Calculated properties

At the DFT (PBE) level, monoclinic Ge2LiN6NaSi2 (Cm, monoclinic) shows a mean electron effective mass of 0.36 m_e. At the DFT (LDA) level, neutral interstitial O in trigonal ordered HgS0.5Se0.5 (P3m1, trigonal) (in-plane strain: -0.75% biaxial, plane: (0001), cell size: 36 atoms, μi = μi(pure element)) (remark: doubtful: it includes the strain energy of another functional's geometry) shows a formation energy of -0.76 eV. According to DFT (LDA), the (111) cubic Ga3Ti surface (Pm-3m, cubic) (d_slab = 9.1 Å) has a density of states within about 0.2 eV of the Fermi level of 0.375 states/eV per atom. At the AM05 level, Hf substituting for Nb in trigonal CNbTa (P3m1, trigonal) (dopant: Hf, 25%) shows a density of states within about 0.4 eV of the Fermi level of 0.432 states/eV per atom. According to GLLB-SC, Zn2SeTe (P-4m2) has a theoretical band gap of 1.71 eV. Measurements on ZnSe0.5Te0.5 (alloy, F-43m) find a band gap of 2.12 eV. At the DFT (PBE) level, Ta3NbV2N6 (P-6) shows a formation energy of -1.09 eV/atom. According to PET-OMat-S (machine-learned potential), As substituting for Se (next to 3 Ge) in a sheet of GeSb2Se4 (1 in 16) has a substitution energy of 1.10 eV. At the SCAN level, a film, in (110) orientation, of Mg2Si (t ≈ 11 Å, outermost Mg atoms replaced with Pb) shows a work function of 3.57 eV. According to hybrid DFT (HSE06), Cs2InAlBrCl5 (I4mm) (remark: doubtful: it includes the strain energy of another functional's geometry) has an energy of mixing from Cs2InAlBr6 and Cs2InAlCl6 in the Fm-3m structure of 0.207 meV/atom. According to DFT (LDA), BN (Fmm2) has a volume of 8.6 Å³/atom. As measured, BN (F-43m) has a volume of 5.91 Å³/atom (diffraction). According to DFT (PBE), the (001) B31 NiSi surface (d_slab = 5.5 Å) (remark: doubtful: it includes the strain energy of another functional's geometry) has a surface energy of 2.04 J/m2. At the DFT (PBE) level, a neutral O monovacancy (site 1 of 4) in monoclinic LaNb2O8Y (C2, monoclinic) (24-atom supercell) shows a largest shift of a host atom of 0.148 Å. According to DFT (PBEsol), Hg substituting for Cd in tetragonal CdSe4TiZn (I-4, tetragonal) (-3% (001) epitaxial strain, dopant fraction 1/5) has a lattice constant a of 5.401 Å, a lattice constant c of 11.80 Å, a mean distance from the doped site to its 4 nearest neighbours of 2.641 Å and a change in volume per atom of -0.069 %. According to DFT (PBEsol), the (11-20) rhombohedral ordered Sc0.5Al0.5N surface (R-3m, rhombohedral) (d_slab = 7.6 Å) has a theoretical smallest direct gap of 0.852 eV. At the r2SCAN+D3(BJ) level, orthorhombic ordered W0.5Mo0.5Se2 (Pmma, orthorhombic) shows a lattice constant a of 13.04 Å, a lattice constant b of 3.302 Å, a lattice constant c of 5.719 Å, a density of 8.036 g/cm³, a mean distance to the nearest neighbour of 2.526 Å and a mean distance from Mo to its 6 nearest neighbours of 2.529 Å. At the DFT (r2SCAN) level, the (110) surface of chalcopyrite AgInSe2 (I-42d) (6.4 Å film) shows a surface energy of 0.35 J/m2.